First-principles data

With DFT-r2SCAN, we obtain for a P-for-S substitution (PS) (6-fold site) in rhombohedral Ca3S8Sc3Zn (space group R-3m) (site fraction 1/16) an a-axis lattice constant of 7.552 Å, a unit-cell parameter c of 19.24 Å, a mean distance between the dopant and its 6 nearest neighbours of 2.680 Å and a change in cell volume per atom of 0.924 %.
Calculations on trigonal AsTe (space group P-3m1) with rVV10 yield an a-axis lattice constant of 4.124 Å and a unit-cell parameter c of 23.01 Å.
Calculations on tetragonal Cr2P2Sr (space group I4/mmm) with DFT-PBEsol yield an a-axis lattice constant of 3.710 Å and a unit-cell parameter c of 12.40 Å.
When Cu2GeSe3 (Imm2) is measured, a = 3.96, b = 11.86 Å (diffraction, on the paper's own axes). With DFT-r2SCAN, we obtain for orthorhombic copper germanium selenide (space group Imm2) an a-axis lattice constant of 3.987 Å, a lattice constant b of 11.72 Å and a unit-cell parameter c of 5.538 Å.
With DFT-r2SCAN, we obtain for Nb substituting for Sn in orthorhombic SrSnO3 (space group Pnma) (1 in 8) an a-axis lattice constant of 5.760 Å, a lattice constant b of 8.120 Å, a unit-cell parameter c of 5.743 Å, a mean distance between the dopant and its 6 nearest neighbours of 1.997 Å and a change in cell volume per atom of 1.321 %.
With DFT-r2SCAN, we obtain for a vanadium-for-Ga substitution in chalcopyrite copper gallium telluride (site fraction 1/10) an a-axis lattice constant of 6.030 Å, a unit-cell parameter c of 12.04 Å, a mean distance between the dopant and its 4 nearest neighbours of 2.651 Å and a change in cell volume per atom of 0.093 %.
With DFT-r2SCAN, we obtain for a Cd-for-Ga substitution (CdGa) in tetragonal AgAl5Ga (space group P4/mmm) (site fraction 1/4) an a-axis lattice constant of 3.963 Å, a unit-cell parameter c of 7.890 Å, a mean distance between the dopant and its 12 nearest neighbours of 2.891 Å and a change in cell volume per atom of 1.499 %.
Calculations on tetragonal Ag4Ba3La (space group P4/mmm) with DFT-r2SCAN yield an a-axis lattice constant of 3.999 Å, a unit-cell parameter c of 16.17 Å, a crystal density of 6.309 g cm⁻³, an avg. NN distance rNN of 3.389 Å and a minimum nearest-neighbour distance of 3.178 Å.
Calculations on orthorhombic NbO5V (space group Pnma) with DFT-HSE06 yield an a-axis lattice constant of 11.86 Å, a lattice constant b of 5.533 Å and a unit-cell parameter c of 6.954 Å.
Calculations on hexagonal CHf2Si (space group P6_3/mmc) with DFT-r2SCAN yield an a-axis lattice constant of 3.275 Å and a unit-cell parameter c of 13.31 Å.
Calculations on monoclinic Al8Hf3Nb (space group Cm) with DFT-r2SCAN yield an a-axis lattice constant of 9.038 Å, a lattice constant b of 5.218 Å and a unit-cell parameter c of 9.045 Å.
With DFT-r2SCAN, we obtain for a Sn-for-Al substitution (SnAl) (site 2 of 2) in rhombohedral ordered In0.6Al0.4Sb (space group R3m) (site fraction 1/8) an a-axis lattice constant of 4.558 Å, a unit-cell parameter c of 55.57 Å, a mean distance between the dopant and its 4 nearest neighbours of 2.896 Å and a change in cell volume per atom of 1.600 %.